At the HSE06@PBE level, Cd3HgZnSe5 (Cm) shows a calculated bandgap energy of 1.08 eV.
According to PBEsol, PbGeSi6C6Sn2 (Pm) has a calculated bandgap energy of 0.00 eV.
At the PBEsol+D3(BJ) level, GePbN2O (Cm) (remark: doubtful: it relaxed to a cell whose proportions differ from the given one's by over 8%) shows a calculated bandgap energy of 0.36 eV.
According to HSE06@PBE, GeSiO4 (Cc) has a calculated bandgap energy of 6.20 eV.
At the HSE06 level, a sheet of GeBiSbTe4 (R3m) (1L) shows a calculated bandgap energy of 0.63 eV. Measurements on bulk GeBiSbTe4 (trigonal, R-3m) find a band gap of 0.2 eV.
At the LDA level, a (010)-oriented surface of CoNiRu (Imm2) (3.5 Å thin film) shows a calculated bandgap energy of 0.00 eV.
At the PBEsol level, a (100) film of Lu2Pd2In (around 8 Å in thickness, indices relative to the ordered structure's axes) shows a calculated bandgap energy of 0.00 eV.
According to PBEsol, a (110)-oriented surface of zinc blende GaSb (F-43m) (4.3 Å thin film) has a calculated bandgap energy of 0.90 eV. When bulk GaSb (zincblende, F-43m) is measured, the band gap is 0.75 eV (300 K, direct).
At the PBE+D3(BJ) level, a (10-10)-oriented surface of MgZnO2 (R-3m) (5.2 Å thin film) shows a calculated bandgap energy of 0.58 eV. In the lab, MgZnO2 (alloy, P63mc) shows a band gap of 4.5 eV (film).
At the HSE06+D3(BJ) level, a (110)-oriented surface of rock salt LiCl (Fm-3m) (14.3 Å thin film) shows a calculated bandgap energy of 6.38 eV. In the lab, bulk LiCl (NaCl structure, Fm-3m) shows a band gap of 9.4 eV.
According to PBE, a (100)-oriented surface of TeSe (C2) (22.0 Å thin film) has a calculated bandgap energy of 0.65 eV. As measured, bulk Se0.5Te0.5 (alloy, P3121) has an optical gap of 0.75 eV (approximate, nominal composition, optical absorption).
At the LDA level, Ag2AlGaSe2Te2 (C2) shows a calculated bandgap energy of 0.49 eV.